{"compound": "Y5Co2Si", "space_group": "Fmmm", "method": "r2SCAN-L", "near-Fermi-level density of states (DOS, window half-width ≈ 0.4 eV) [states/eV per atom]": 0.982}
{"compound": "Co4HfSc", "space_group": "F-43m, #216", "system": "neutral vacant Co site, 24-atom cell", "method": "HSE12s", "near-Fermi-level density of states (DOS, window half-width ≈ 0.4 eV) [states/eV per atom]": 0.421, "spin polarization near the Fermi level [%]": 14.72, "total spin moment per cell [μ_B]": 19.92, "highest spin moment of any atom [μ_B]": 2.001}
{"compound": "AlTa2C MAX phase", "space_group": "P63/mmc, #194", "system": "Ge at the Al position, 1 in 8", "method": "DFT-PBEsol", "near-Fermi-level density of states (DOS, window half-width ≈ 0.4 eV) [states/eV per atom]": 0.335}
{"compound": "Al4PtRu", "space_group": "R-3m, #166", "system": "neutral Ru antisite on the Al site (10-fold site), 24-atom cell", "method": "DFT-HSE06", "near-Fermi-level density of states (DOS, window half-width ≈ 0.4 eV) [states/eV per atom]": 0.427}
{"compound": "WNbS2Se2", "space_group": "Cm, #8", "system": "As at the S position (site 3 of 4), 1 in 8", "method": "r2SCAN+D3(BJ)", "near-Fermi-level density of states (DOS, window half-width ≈ 0.4 eV) [states/eV per atom]": 0.424}
{"compound": "NbVNi", "space_group": "Amm2", "system": "Zr substituting for V (site 1 of 3), 1 in 12", "method": "DFT-PBEsol", "near-Fermi-level density of states (DOS, window half-width ≈ 0.4 eV) [states/eV per atom]": 1.145}
{"compound": "AlFe3Y2", "space_group": "R-3m, #166", "system": "neutral vacant Y site, 24-atom cell", "method": "HSE12", "near-Fermi-level density of states (DOS, window half-width ≈ 0.4 eV) [states/eV per atom]": 0.477, "spin polarization near the Fermi level [%]": -19.61, "highest spin moment of any atom [μ_B]": 3.254}
{"compound": "Mg2YGe2", "space_group": "I4/mmm", "system": "La substituting for Y, 1 in 5", "method": "HISS", "near-Fermi-level density of states (DOS, window half-width ≈ 0.4 eV) [states/eV per atom]": 0.346}
{"compound": "Bi3In4Au4Sb", "space_group": "Cm, #8", "system": "neutral interstitial In, 36-atom cell", "method": "EV93", "near-Fermi-level density of states (DOS, window half-width ≈ 0.4 eV) [states/eV per atom]": 0.409}
{"compound": "Ga4NP2Sb", "space_group": "P3m1, #156", "system": "neutral vacant Ga site (next to 3 P), 32-atom cell", "method": "DFT-PBEsol", "near-Fermi-level density of states (DOS, window half-width ≈ 0.4 eV) [states/eV per atom]": 0.153}
{"compound": "Ba2AgIn3Sn4", "space_group": "C222", "method": "DFT-r2SCAN", "near-Fermi-level density of states (DOS, window half-width ≈ 0.4 eV) [states/eV per atom]": 0.317}
{"compound": "Y6AsSe5", "space_group": "C2/m, #12", "system": "neutral O interstitial, 36-atom cell", "method": "vdW-DF3-opt2", "near-Fermi-level density of states (DOS, window half-width ≈ 0.4 eV) [states/eV per atom]": 0.411}
{"compound": "SnHgSr", "space_group": "Cmc21, #36", "system": "neutral C interstitial, 24-atom cell", "method": "DFT-HSE06", "remark": "doubtful: the cells may differ in a second way, such as a distortion that only some of them made, so their differences needn't come from the stated change", "near-Fermi-level density of states (DOS, window half-width ≈ 0.4 eV) [states/eV per atom]": 0.234}
{"compound": "Ti2NbSn", "space_group": "Ama2", "system": "neutral Sn-on-Ti antisite (site 2 of 2), 32-atom cell", "method": "DFT-PBEsol", "near-Fermi-level density of states (DOS, window half-width ≈ 0.4 eV) [states/eV per atom]": 1.176}
{"compound": "VYO3", "space_group": "Pnma, #62", "method": "DFT-PBEsol", "near-Fermi-level density of states (DOS, window half-width ≈ 0.4 eV) [states/eV per atom]": 0.476, "spin polarization near the Fermi level [%]": 97.12, "highest spin moment of any atom [μ_B]": 1.537, "experimental value": "ordered moment 1.72 μB (low-temperature perovskite phase (below 75 K), single crystal, for V, neutron diffraction magnetic refinement)"}
{"compound": "V6AuSi", "space_group": "Pm-3", "method": "r2SCAN+D3(BJ)", "near-Fermi-level density of states (DOS, window half-width ≈ 0.4 eV) [states/eV per atom]": 1.018, "spin polarization near the Fermi level [%]": -1.15, "highest spin moment of any atom [μ_B]": 0.420}